Calculated properties

With r2SCAN meta-GGA, we obtain for a neutral Sn-on-Ge antisite defect (site 5 of 6) in ordered Sn0.25Ge0.75 (No. 156) (simulation box of 32 atoms) an average outward displacement of the defect's nearest neighbors of 0.110 Å and a maximum atomic displacement in the host lattice of 0.129 Å.

With HSE06+D3(BJ), we obtain for a 2D slab of NbMoSe4 (No. 12) (3-layer stack) a calculated band gap of 0.00 eV.

Calculations on Fe substituting for Pt (site 1 of 3) in Co4Pt5Zn (No. 123) (20% Fe doping) with PBEsol+DMFT yield a maximum PM-phase persistent d-shell moment of 2.268 μB and a largest equal-time local magnetic moment of any d shell of 2.598 μB.

With r2SCAN meta-GGA, we obtain for a neutral Ni monovacancy in NbCo4Ni (No. 216) (24-atom supercell, elemental reference states) a defect formation enthalpy ΔHf of 1.97 eV.

As measured, NbPtSi (Pnma) has a volume of 15.00 Å³/atom (diffraction). With PET-OMat-S (machine-learned potential), we obtain for NbPtSi (No. 62) a volume per atom of 15.4 A^3/atom.

With r2SCAN meta-GGA, we obtain for a neutral Ru monovacancy (next to 6 Al, 2 Nb and 6 Ru) in NbRu5NiAl5 (No. 119) (24-atom supercell, elemental reference states) a defect formation enthalpy ΔHf of 1.95 eV.

With HSE06 hybrid DFT, we obtain for Ca substituting for Ba in barium yttrium oxide (No. 227) (substitution level 1/8) a calculated widest band gap in the vicinity of the Fermi level of 4.904 eV and a calculated highest occupied to lowest unoccupied eigenvalue gap of 4.904 eV.

Calculations on a neutral S monovacancy (site 2 of 2) in ordered Cd0.5Zn0.5S0.75Se0.25 (No. 42) (32-atom supercell, elemental reference states) with rev-vdW-DF2 (remark: doubtful: it includes the strain energy of another functional's geometry) yield a defect formation enthalpy ΔHf of 2.83 eV.

With r2SCAN meta-GGA, we obtain for the (10-10) facet of Ta2Co3Sn (No. 194) (slab thickness = 4.3 Å) a surface energy per unit area of 2.94 J/m².

With r2SCAN+SOC, we obtain for the (100) surface of SrPtGa3 (I4mm) (13.1 Å film) (remark: doubtful) a DOS within ~0.2 eV of EF of 0.433 states/eV per atom.

With HSEsol, we obtain for ZrPtGe (No. 62) a calculated band gap of 0.00 eV.

With DFT (PBEsol), we obtain for Gd substituting for Y (14-fold site) in Y6RuIn2 (No. 157) (substitution level 1/18) a length of lattice vector a of 8.494 Å, a c-axis lattice parameter of 3.819 Å, an average bond length at the dopant site (2 nearest neighbors) of 2.781 Å and a relative variation of the volume per atom of -0.001 %.

Measurements on Ga0.8Al0.2N (alloy, wurtzite, P63mc) find a band gap of 3.88 eV (film, 295 K, optical transmission). Calculations on ordered Ga0.8Al0.2N (No. 44) with HSE06 hybrid DFT yield a calculated widest band gap in the vicinity of the Fermi level of 3.437 eV and a calculated highest occupied to lowest unoccupied eigenvalue gap of 3.437 eV.

Calculations on Sr4AgAu3Bi4 (No. 215) with DFT (PBEsol) yield a Hill-averaged shear modulus GH of 21.02 GPa, an aggregate Young's modulus Y (VRH) of 55.29 GPa, a highest phonon frequency at q = 0 for the cell used in the calculation of 138.0 cm-1, a ΔH_mix relative to SrAuBi (F-43m) and SrAgBi (F-43m) of 1.735 meV atom⁻¹, a Hill-averaged Poisson ratio of 0.315 and an aggregate compressional wave velocity VP of 2.959 km/s.

With HSE06 hybrid DFT, we obtain for the (010) surface of MgHgS2 (Pmc21) (21.0 Å film) an E_vac − E_VBM of 6.83 eV.

With HSE06 hybrid DFT, we obtain for Rb4Zn2PbSn (No. 38) (remark: doubtful: it includes the strain energy of another functional's geometry) a formation energy per atom of -0.15 eV per atom.

With MGGAC, we obtain for Ir3Zn (Imm2) a DOS within ~0.2 eV of EF of 0.467 states/eV per atom and a mean carrier speed at the Fermi energy of 5.538 10⁵ m/s.

With rev-vdW-DF2, we obtain for the (0001) facet of MnIr2Al4 (No. 166) (slab thickness = 13.4 Å) a magnetic moment per atom of 0.45 μ_B/atom.

With HSE06 hybrid DFT, we obtain for the (0001) facet of YBiO3 (No. 148) (slab thickness = 4.9 Å) an electron affinity of 0.95 eV.

Experiment gives undoped Na2In2GeSe6 (monoclinic, Cc) a band gap of 2.47 eV. Calculations on a neutral Na-on-In antisite defect (site 2 of 2) in Na2In2GeSe6 (No. 9) (simulation box of 44 atoms) with Hartree-Fock (remark: doubtful) yield a calculated widest band gap in the vicinity of the Fermi level of 6.947 eV.

Calculations on Sc4GeBiTe2 (No. 10) with DFT (PBEsol) yield a DOS within ~0.4 eV of EF of 0.374 states/eV per atom, a Hill-averaged shear modulus GH of 40.77 GPa, an aggregate Young's modulus Y (VRH) of 102.4 GPa, a Hill-averaged Poisson ratio of 0.256, an aggregate compressional wave velocity VP of 4.473 km/s and an isotropic aggregate VS of 2.561 km/s.

Calculations on Hf2WIrO8 (Cmm2) with r2SCAN meta-GGA yield a formation energy per atom of -2.60 eV per atom.

With HSE06 hybrid DFT, we obtain for a neutral Cu monovacancy (site 1 of 2) in SrCu (No. 62) (simulation box of 32 atoms) a DOS within ~0.4 eV of EF of 0.491 states/eV per atom.

Calculations on LaSc2O4 (No. 227) with r2SCAN meta-GGA yield a DOS within ~0.4 eV of EF of 0.393 states/eV per atom.

With DFT (PBEsol), we obtain for a neutral C interstitial in NiCu11Sn4 (Pmm2) (32-atom cell, from the pure elements) (remark: doubtful) a defect formation enthalpy ΔHf of 2.90 eV.

As measured, TaB2 (P6/mmm) has a work function of 4.09 eV (298 K). Calculations on the (100) facet of tantalum diboride (No. 141) (slab thickness = 7.9 Å) with r2SCAN meta-GGA yield a WF of 5.08 eV.

With HSE06 hybrid DFT, we obtain for Co substituting for Ge in CaIrO3-type magnesium metagermanate (substitution level 1/6) an energy of substitution of 2.33 eV.

With HSE06 hybrid DFT, we obtain for BaCa2LaCu (P4/mmm) a DOS within ~0.4 eV of EF of 0.878 states/eV per atom.

Calculations on Pt2NiCuAl4 (No. 99) with r2SCAN meta-GGA yield a volume per atom of 13.4 A^3/atom.

Calculations on Cd3SnSe4 (No. 121) with HSE06 hybrid DFT yield a calculated smallest direct gap of 2.144 eV and a directional harmonic mean hole mass ⟨1/mh*⟩⁻¹ of 0.740 m0.

Calculations on CaIn6Sn (P4/mmm) with r2SCAN meta-GGA yield a length of lattice vector a of 6.973 Å and a c-axis lattice parameter of 4.365 Å.

With r2SCAN+rVV10, we obtain for Mo5RuPtAl (No. 25) a DOS within ~0.4 eV of EF of 0.576 states/eV per atom.